Simulation summary

compound & space group & case & theory & result & experiment \\
\hline
V$_2$Al$_5$Ge & P-4m2, No. 115 & - & r²SCAN & E$_f$ -0.24 eV/atom & - \\
TiNbMn$_2$Si$_2$ & Pmn2$_1$, No. 31 & - & r²SCAN & mean energy for a set of vacant lattice sites 2.40 eV & - \\
orthorhombic EuSc₄O₆ & Cmcm & - & r²SCAN & maximum on-site magnetic moment 6.59 μB; μ_0M_s 0.00 T; abs(P(E$_F$)) 0.00 %; min(E$_{non}$-FM) − E$_{FM}$ -4 meV per magnetic atom & - \\
Sc$_2$Al$_2$C$_3$ & R-3m, No. 166 & - & r²SCAN & density 3.55 g/cm³; signed distance to the hull of all other phases (positive above) -45 meV per atom; E$_{coh}$ 6.04 eV/atom & - \\
RbCu2TaTe2Se2 & Ama2 & - & DD-r²SCANH with spin-orbit coupling & energy by which the lowest direct gap exceeds the band gap with the DD-r2SCANH functional 0.06 eV & - \\
Pt4Ag3Au5 & P-62m & (0001) surface, slab: large & the study of adsorption in BEEF-vdW (on RPBE's structures) & σ(E$_{ads}$) of OH from the BEEF-vdW ensemble 0.18 eV; σ(E$_{ads}$) of OOH from the BEEF-vdW ensemble 0.32 eV; σ$_{BEEF}$-vdW(ΔE$_{ads}$(OH) − ΔE$_{ads}$(OOH)) 0.16 eV & - \\
ZrSnS$_3$ & Pnma, No. 62 & - & r²SCAN+rVV10 & B$_0$ 33 GPa & - \\
YCoAl & Pnma, No. 62 & - & r²SCAN & E$_f$ -0.38 eV/atom & - \\
Li$_2$BeNb$_2$O$_5$ & R3m, No. 160 & - & DD-r²SCANH with spin-orbit coupling & theoretical bandgap energy 2.72 eV & - \\
Ti$_4$VN$_5$ & P6$_3$/mmc, No. 194 & - & r²SCAN & V/N 9.3 Å³/atom & - \\
Zr$_2$(CN$_2$)N$_2$ & P6$_3$/mmc, No. 194 & - & r²SCAN & B$_0$ 170 GPa & - \\
Fe$_4$AlSi$_3$ & P4/mmm, No. 123 & - & r²SCAN & density 6.66 g/cm³; signed distance to the hull of all other phases (positive above) 16 meV per atom; E$_{coh}$ 4.81 eV/atom; electronic DOS g(E$_F$) 0.28 per eV per atom & - \\
Sr$_7$AgPd$_8$F$_{48}$ & P-1, No. 2 & - & r²SCAN & density 4.38 g/cm³; signed distance to the hull of all other phases (positive above) 35 meV per atom; E$_{coh}$ 3.79 eV/atom & - \\
Bi4O7 & P-1 & - & HSE & V/N 15.7 Å³/atom & volume = 15.47 Å³/atom (diffraction) \\
K2CdO2 & C2/c & - & r²SCAN & B$_0$ 47 GPa & - \\
HfMn$_2$ & R-3m, No. 166 & - & r²SCAN & V/N 15.6 Å³/atom & HfMn2 (P63/mmc): volume = 14.79 Å³/atom (diffraction) \\